Simulation summary

Within DFT-PBEsol, chalcopyrite copper gallium telluride (-1.5% axial strain in the [100] direction) is found to have a hole eff. mass (directional harmonic avg.) of 0.092 mₑ, a strain-induced change in total energy of 0.902 meV per atom and an axial stress under uniaxial loading (tensile positive) of -0.685 GPa. In the lab, CuGaTe2 (I-42d) shows a hole mass of 0.65 m_e (powder, doped, 300 K, density-of-states mass from measured Seebeck and Hall data).
chlorogermane (GeH3Cl) (Cmc2_1) was studied in rev-vdW-DF2, where its hole eff. mass (directional harmonic avg.) equals 1.618 mₑ.